[r²SCAN+rVV10] Ca2P2O7 [C2/c]: magnetic moment per atom = 0.00 μ_B/atom
[r²SCAN+rVV10] orthorhombic SnBa₂ [No. 62], elements: metals: lowest antisite pair formation energy = 3.35 eV
[r²SCAN] CaFe2O4-type Y₂SrO₄: V/N = 14.6 Å^3/atom; vs experimental value: volume 14.58 Å³/atom (diffraction)
[r²SCAN] monoclinic V₃Cr₂Sc₃Co₄O₁₆ [No. 4]: theoretical density = 4.82 g cm⁻³, energy relative to the most stable decomposition products = 38 meV atom⁻¹
[r²SCAN] cubic Zn₆RhRu [No. 225]: bulk elastic modulus = 156 GPa
[DD-RSH-CAM with spin-orbit coupling] Cs2NaBiCl6 [Fm-3m]: computed DD-RSH-CAM minimum direct gap minus fundamental gap = 0.34 eV
[r²SCAN+U] orthorhombic V₂PbCaO₈ [No. 58]: computed E_g^dir = 2.70 eV
[r²SCAN] tetragonal ReW₂ [No. 139]: enthalpy of formation = 0.05 eV atom⁻¹